Task: estimate the PW91 result for the (11-20) surface of NbGeCSi (P3m1) (5.5 Å film).
Answer: computed energy gap 0.00 eV

Task: estimate the GGA-PBE result for a (0001) thin film of TaSi2 (around 11 angstroms thick, outermost tantalum swapped out for niobium).
Answer: computed energy gap 0.00 eV

Task: estimate the GGA-PBEsol result for monoclinic Ca4CTeI2(010) surface (C2/m) (6.2 Å slab) (remark: doubtful: the gap is so narrow that the bands may be crossed or inverted).
Answer: computed energy gap 0.06 eV

Q: What does HSE give for trigonal Sc2InN3(10-10) surface (P-3m1) (11.1 Å slab)?
A: The computed energy gap is 0.84 eV.

As measured, bulk WB (I41/amd) has a band gap of 0 eV (a metal, no gap).
Task: estimate the vdW-DF result for the (110) surface of alpha-WB (I41/amd) (4.4 Å film).
Answer: computed energy gap 0.00 eV

Task: estimate the PBE+D4 result for an ultrathin sheet of monoclinic BiSb5Te9 (Cm) (layer number N = 1).
Answer: computed energy gap 0.70 eV

Measurements on bulk PbSe (phase not stated) find a band gap of 0.26 eV (300 K, thermal band gap).
Q: What does HSE06@PBE give for an ultrathin sheet of orthorhombic PbSe (Cmcm) (2 layers thick)?
A: The computed energy gap is 1.56 eV.

Task: estimate the HSE06@PBE result for an ultrathin sheet of monoclinic ordered Hf0.5Zr0.5Se2 (C2/m) (2 layers thick).
Answer: computed energy gap 1.10 eV

Task: estimate the GGA-PBEsol result for tetragonal ordered Mg0.75Zn0.25O(110) surface (P4/mmm) (4.2 Å slab).
Answer: computed energy gap 2.34 eV

Q: What does HSE give for trigonal In2GaAsSb2 (P3m1)?
A: The computed energy gap is 0.00 eV.

Task: estimate the WC result for a (10-10) thin film of VP (around 8 angstroms thick, outermost phosphorus swapped out for selenium).
Answer: computed energy gap 0.00 eV

Measurements on YTaO4 (P2/c) find an optical gap of 5.1 eV (at an unstated temperature, from absorption and luminescence, on a powder).
Q: What does HSE06@PBE give for M'-YTaO4(010) surface (P2/c) (10.8 Å slab)?
A: The computed energy gap is 6.07 eV.